Ba2O(O2) (P4/mmm, #123) was studied in r²SCAN, where its volume equals 19.2 Å³/atom.

Within r²SCAN, MnPd4Cu3 (Im-3m, #229) is found to have a largest atomic moment of 4.12 μB, a magnetisation of 0.00 T, a size of the spin polarisation at Fermi level of 0.0 % and a lead of parallel spins over the best other order of -20 meV per magnetic atom.

MgZnTiO4 (P4_322, #95) was studied in r²SCAN, where its electronic permittivity by r2SCAN equals 4.38.

Ba2Ga2Rh2F3 (P4/nmm, #129) was studied in r²SCAN, where its shear modulus equals 36 GPa and its Young's modulus equals 94 GPa.

Within r²SCAN, Cs2NaCrI6 (P-3m1) is found to have a formation energy of -1.28 eV/atom.

In experiments on Au (Fm-3m), the volume is 16.96 Å³/atom (diffraction). Au (Im-3m, #229) was studied in r²SCAN, where its volume equals 17.7 Å³/atom.

Cs2MnCl6 (Fm-3m) was studied in r2SCAN+U+rVV10, where its volume equals 28.6 Å³/atom.

Ba2YPaO6 (R-3) was studied in r²SCAN, where its formation energy equals -3.64 eV/atom.

Within vdW-DF3-opt2, CaBiO2Br (P2_1/m, #11) is found to have a formation energy of -2.06 eV/atom.

EuRhPd (P4122) was studied in r²SCAN, where its largest atomic moment equals 6.77 μB, its magnetisation equals 1.38 T, its size of the spin polarisation at Fermi level equals 64 % and its lead of parallel spins over the best other order equals 26 meV per magnetic atom.

Within HSE, LiLuO2 (Pbca, #61) is found to have a magnetic moment of 0.00 μB/atom.

Within r2SCAN+rVV10, CsAuBr2 (I4/mcm, #140) is found to have a bulk modulus of 13 GPa.

Within RPBE, CaTmNiGe3 (Cmmm, #65) (compare: mixture) (remark: 4f levels left out) is found to have a volume in RPBE of 20.93 Å³ per atom and a formation energy in RPBE of -0.592 eV per atom.

LiBiCu2O4 (P4/mmm, #123) was studied in r2SCAN+rVV10, where its volume equals 11.3 Å³/atom.

FeGaAl11 (Cm) was studied in GGA-PBE, where its volume equals 16.0 Å³/atom.

Within r²SCAN, CsInBr4 (I-4) is found to have a formation energy of -1.41 eV/atom.

AgNO3 (P2_1/m, #11) was studied in r²SCAN, where its calculated least direct gap equals 3.13 eV.

As measured, SbF3 (Ama2) has an optical gap of 4.3 eV (UV-vis-NIR absorption edge). SbF3 (Ama2, #40) was studied in HSE, where its calculated band gap equals 5.82 eV.

Fe3Pt (Pm-3n, #223) (no spin) was studied in GGA-PBE, where its formation energy equals 0.33 eV/atom.

Hf2CO2 (R-3m, #166) was studied in HSE, where its calculated least direct gap equals 3.02 eV.

Within r2SCAN+U, Ra2MnSiO6 (Pmc21) is found to have a largest atomic moment of 2.49 μB, a magnetisation of 0.00 T and a lead of parallel spins over the best other order of -127 meV per magnetic atom.

Within r²SCAN, SrCoCuP2 (P4/nmm, #129) is found to have a magnetic moment of 0.12 μB/atom.

Within r2SCAN+rVV10, CsNaTe3 (Cmc2_1, #36) (no spin) is found to have a volume of 37.9 Å³/atom.

Within GGA-PBE, ZrPd2Si2 (I4/mmm, #139) (no spin) is found to have a volume of 16.1 Å³/atom.

Ti2PtAu (I4/mmm) was studied in r²SCAN, where its largest atomic moment equals 0.74 μB, its magnetisation equals 0.00 T, its size of the spin polarisation at Fermi level equals 0.0 % and its lead of parallel spins over the best other order equals -11 meV per magnetic atom.

RbMg3Co2Tl6 (P6/mmm) (double counting: fixed, kelvin: 600) was studied in PBEsol+DMFT at 600 K with a fixed double counting, where its magnetic ions' share of the states at the poorer edge of the gap by DMFT, taken as 0 if there is no gap or a wide band sets it equals 0.0 %.

Li2YScO4 (I-4m2, #119) was studied in HSE, where its calculated least direct gap equals 6.06 eV.

Within r²SCAN, HgFeF5 (Immm, #71) is found to have a magnetic moment of 0.00 μB/atom.

Within r2SCAN+rVV10, IrO2F2 (P21/c) is found to have a density of 7.57 g/cm³, a cohesive energy of 4.11 eV/atom and a states at Fermi level of 0.152 per eV per atom.

Within r2SCAN+rVV10, BaBiO2Cl (Cmcm, #63) is found to have a density of 6.39 g/cm³, an energy above competing phases of -62 meV/atom and a cohesive energy of 4.66 eV/atom.

In the lab, CaCuSb (P63/mmc) shows a volume of 23.29 Å³/atom (diffraction). Within r²SCAN, CaCuSb (P6_3/mmc, #194) is found to have a volume of 23.4 Å³/atom.

Mn2PN3 (Imm2) was studied in r2SCAN+rVV10, where its formation energy equals -0.68 eV/atom.